SCAN+rVV10 predicts that Ba2NiP2 [I4/mmm, No. 139] (remark: doubtful: the average over energy may be far from the value at the Fermi level itself, and can even change the other way) has a density of states within about 0.2 eV of the Fermi level of 0.237 states/eV per atom. vdW-DF-C09 predicts that TaMo2S3Se3 [Cm, No. 8] has a calculated band gap of 0.00 eV. DFT-r2SCAN predicts that Ta3W13 [Amm2, No. 38] (7.5 GPa) has a density of states within about 0.4 eV of the Fermi level of 0.361 states/eV per atom. r²SCAN+D3(BJ) predicts that Ti2Zr2S7Se [P3m1, No. 156] has a volume of 21.2 Å³/atom. PET-MAD-S 1.6 (machine-learned potential) predicts that Ta3W2 [I4/mmm, No. 139] has a shear modulus (Hill average) of 56.48 GPa, a Young's modulus (Hill average) of 152.7 GPa, an elastic constant C11 of 232.9 GPa, an elastic constant C12 of 140.4 GPa, an elastic constant C13 of 142.7 GPa and an elastic constant C33 of 228.6 GPa. When Ta0.6W0.4 (alloy, Im-3m) is measured, the Young's modulus is 290 GPa (polycrystal, powder metallurgy, read from smoothed curve). SCAN+rVV10 gives Ge2Sn2TeSSe2 [Cm, No. 8] (1 GPa) a calculated band gap of 0.39 eV. DFT-r2SCAN predicts that Nb2Sn [I4/mmm, No. 139] has a volume of 19.1 Å³/atom. DFT (LDA) gives a two-dimensional (2D) nanosheet of Ge2Bi2Se5 a mean electron mass of 0.11 m_e. DFT-r2SCAN gives SrSnS3 [Cmcm, No. 63] a bulk modulus of 63 GPa. BEEF-vdW predicts that CoGaAl [P42/mmc] has an elastic constant C33 of 290.6 GPa, an elastic constant C44 of 59.44 GPa, a Poisson's ratio (Hill average) of 0.255, a longitudinal speed of sound in a polycrystal of 6.054 km/s, a transverse speed of sound in a polycrystal of 3.473 km/s and an elastic Debye temperature of 464.4 K. r²SCAN+D3(BJ) gives C10H4Br2N4S4 [P2_1/c, No. 14] (2 GPa) a lowest optical phonon at the zone centre (negative if imaginary) of 39.79 cm⁻¹. DFT-HSE06 predicts that TaMo2PtSe8 [P2/m, No. 10] has a calculated band gap of 0.00 eV. DFT-PBEsol gives orthorhombic caesium lead bromide (-0.8% uniaxial strain parallel to [010]) a median energy of the optical transitions of 5.724 eV, an energy relative to the unstrained cell of 0.149 meV/atom and a uniaxial stress, positive in tension of -0.153 GPa. vdW-DF-cx predicts that Cu2CoTiSe4 [I-42m] (remark: doubtful: it includes the strain energy of another functional's geometry) has an energy of formation of -0.33 eV/atom. DFT-r2SCAN gives CsAuZnSe2 [Cmme, No. 67] an energy of formation of -0.89 eV/atom. DFT-r2SCAN predicts that Ag6SnSO8 [I4_1/amd, No. 141] has an energy of formation of -0.80 eV/atom. G0W0+BSE predicts that AgC6F5 [Cmcm] (+3.38% shear strain between [001] and [100]) has an energy of the lowest bright exciton of 4.102 eV and a refractive index at 589 nm with excitons of 1.832. DFT-r2SCAN gives V4O5 [I4/m, No. 87] a density of 4.980 g/cm³, a mean distance to the nearest neighbour of 2.043 Å, a lattice constant a of 6.767 Å, a lattice constant c of 4.133 Å and a mean distance from the V site to its 6 nearest neighbours of 2.093 Å. PET-OMat-S (machine-learned potential) predicts that Ba2AlSiP [P2_1/m, No. 11] has an energy of formation of -0.61 eV/atom. SG4 predicts that MgPbSn2Se4 [P2/m, No. 10] has a volume of 25.3 Å³/atom. r²SCAN+D3(BJ) predicts that CClN [Pmmn] (at 4.5 GPa) (remark: without LO-TO splitting) has a top optical phonon of 2283 cm-1. Measurements on CClN (Pmmn) at ambient pressure find a highest zone-centre phonon of 2210 cm⁻¹ (polycrystal, 78 K, Raman). PBEsol+D3(BJ) gives MgAlInS2Te2 [C2, No. 5] (in the unit cell of CdAlInS2Te2) a mean electron mass of 0.25 m_e. DFT-r2SCAN gives TaPd2Au [I4/mmm, No. 139] (in the unit cell of TaPd2Cu) a bulk modulus of 332 GPa. DFT-PBE gives YCo3Si2 [Imma, No. 74] a volume of 13.6 Å³/atom.